First-principles data

compound & symmetry & case & method & remark & result & experiment \\
\hline
As5GaIn4 & Cm, no. 8 & - & DFT-PBEsol & - & E_form -0.21 eV/atom & - \\
CuAl2-type chromium diantimonide & - & alternating spin-up and spin-down (001) planes & revTPSS & doubtful: it includes the strain energy of another functional's geometry & energy referenced to the state obtained from a ferromagnetic (FM) initial guess 217.8 meV per Cr atom & - \\
CoFe4 & Fmmm, no. 69 & +2% biaxial (001) strain at constant perpendicular cell length & DFT-PBEsol & - & avg. NN distance rNN 2.437 Å; d_min(Co–first shell) 2.427 Å; maximum first-shell Co–neighbour separation r_max 2.474 Å & - \\
Al2As3Ga3InN3 & P31m, no. 157 & same cell size and shape as Al2InGa3N3P3 & HSEsol & - & calculated Eg 0.00 eV & - \\
AlCrFeSb & P21, no. 4 & under uniaxial strain of +1% in the [001] direction & DFT-PBE & - & maximum first-shell Cr–neighbour separation r_max 3.149 Å; mean strain normal to the load axis -0.281 % & - \\
MoPtSi4Ti2 & Pm, no. 6 & - & DFT-PBE & - & electronic density of states near the Fermi level (within about 0.2 eV) 0.656 states/eV per atom & - \\
GeO2Zn & Cmmm, no. 65 & - & HSE06@PBE & - & calculated Eg 1.44 eV & - \\
CdCl8Li6 & Fm-3m, no. 225 & - & rSCAN & doubtful: it includes the strain energy of another functional's geometry & E_form -1.91 eV/atom & - \\
ThCr2Si2-type Pd2Sb2Sr & - & - & DFT-PBE & - & volume per atom 24.6 Å³/atom & - \\
rock-salt gallium phosphide & - & - & PBEsol+D3 & without LO-TO splitting & highest Γ-point phonon frequency 185 cm-1 & GaP (F-43m): highest zone-centre phonon = 364.2 cm⁻¹ (far-infrared ellipsometry) \\
Cl2N2NbW & Cm, no. 8 & +2.4% (100) biaxial strain & PBE+D3(BJ) & - & volume per atom 15.8 Å³/atom & - \\
GaAl6As6Sb & R3m & - & PET-OMat-S+D3(BJ) (machine-learned potential) & - & Hill shear modulus 37.49 GPa; E_Hill 94.90 GPa; C11 122.8 GPa; C12 41.31 GPa; C13 35.82 GPa; C33 136.5 GPa & - \\